MgSiP2 [R-3m] | DFT (PBEsol) | cell volume per atom: 17 Å3/atom; vs experimental value: MgSiP2 (I-42d): volume = 20.65 Å³/atom (diffraction)
Ga4N3P [P3m1] | PET-OMat-S (machine-learned potential) | cell volume per atom: 14 Å3/atom
W2MoS6O3 [Cmmm] | DFT (PBE) | cell volume per atom: 23 Å3/atom
AlGa3As2Sb2 [P1], P1 chemical order, 42% hetero-pairs | PET-OMat-S (machine-learned potential) | cell volume per atom: 27 Å3/atom
Zn10SSe8Te [Cm], (001) in-plane biaxial strain of -2% | Stillinger-Weber (force field) | cell volume per atom: 23 Å3/atom
CoVSi2 [Pmmm] | DFT (PBEsol) | cell volume per atom: 11 Å3/atom
CuS [P42/mmc] | DFT-LDA | cell volume per atom: 17 Å3/atom; vs experimental value: CuS (P63/mmc): volume = 17.01 Å³/atom (diffraction)
Ga3SbN4 [P-43m] | DFT (PBEsol) | cell volume per atom: 13 Å3/atom
GeC3O8 [C2], [100] axis strained uniaxially by +2% | CHGNet 0.3.0+D3(BJ) (machine-learned potential) | cell volume per atom: 9 Å3/atom
Mg2Zn3O5 [R-3m], at 3 GPa | DFT (PBE) | cell volume per atom: 10 Å3/atom
Sr2InTaN4 [C2/m] | DFT (PBE) | cell volume per atom: 14 Å3/atom
magnesium chromite [Cmc2_1], [001] axis strained uniaxially by +0.5% | CHGNet 0.3.0 (machine-learned potential) | cell volume per atom: 10 Å3/atom; vs experimental value: unstrained MgCr2O4 (Fd-3m): volume = 10.32 Å³/atom (293 K, diffraction)
WTiGe2 [Pmm2] | r2SCAN meta-GGA | cell volume per atom: 16 Å3/atom
Ti4FeS8 [C2/m] | DFT (PBEsol) | cell volume per atom: 16 Å3/atom; vs experimental value: volume = 17.82 Å³/atom (diffraction)
Cu2AlGaO4 [Imm2], -0.5% biaxial strain in the (001) plane | PET-OMat-S (machine-learned potential) | cell volume per atom: 11 Å3/atom
In6AlGaS8 [Amm2], +2.4% biaxial strain in the (010) plane | MACE-MPA-0 (machine-learned potential) | cell volume per atom: 28 Å3/atom
TaNb4CN4 [Amm2] | rev-vdW-DF2 | cell volume per atom: 11 Å3/atom
SnCO4 [C2], at a pressure of 7.5 GPa | PET-MAD-S 1.6 (machine-learned potential) | cell volume per atom: 10 Å3/atom
CoCu [C2/m], [100] axis strained uniaxially by -1.6% | MEAM (force field) | cell volume per atom: 12 Å3/atom
Ga4PAs2Sb [Pm], (001) in-plane biaxial strain of -2.4% | PET-MAD-S 1.6 (machine-learned potential) | cell volume per atom: 23 Å3/atom
diantimony triselenide [Pnma] | CHGNet 0.3.0+D3(BJ) (machine-learned potential) | cell volume per atom: 25 Å3/atom; vs experimental value: volume = 27.09 Å³/atom (diffraction)
Hf2Ta3V2C7 [R3m] | MACE-MPA-0 (machine-learned potential) | cell volume per atom: 11 Å3/atom
PtPd2 [I4/mmm] | EAM (force field) | cell volume per atom: 15 Å3/atom
Bi3Sb [Pm], +2.25% uniaxial strain along [001] | MACE-MPA-0 (machine-learned potential) | cell volume per atom: 36 Å3/atom
AuGaGeSe4 [I-4] | DFT (PBE) | cell volume per atom: 26 Å3/atom
HfZrGe2Se8 [C222] | DFT (PBEsol) | cell volume per atom: 27 Å3/atom
LuCo4Ni [P-6m2] | DFT (PBE) | cell volume per atom: 13 Å3/atom
HfZrTi2Mo2N6 [Pm], (001) in-plane biaxial strain of -1% | r2SCAN meta-GGA | cell volume per atom: 10 Å3/atom
HFeS2 [Cmcm], at a pressure of 9 GPa | DFT (PBEsol) (remark: doubtful) | cell volume per atom: 12 Å3/atom
zinc-blende CdS [F-43m] | r2SCAN meta-GGA | cell volume per atom: 25 Å3/atom; vs experimental value: volume = 24.81 Å³/atom (diffraction)
HfZr2SiO8 [I-4] | SevenNet-0 (machine-learned potential) | cell volume per atom: 11 Å3/atom
cubic perovskite SnTiO3 | DFT-LDA | cell volume per atom: 12 Å3/atom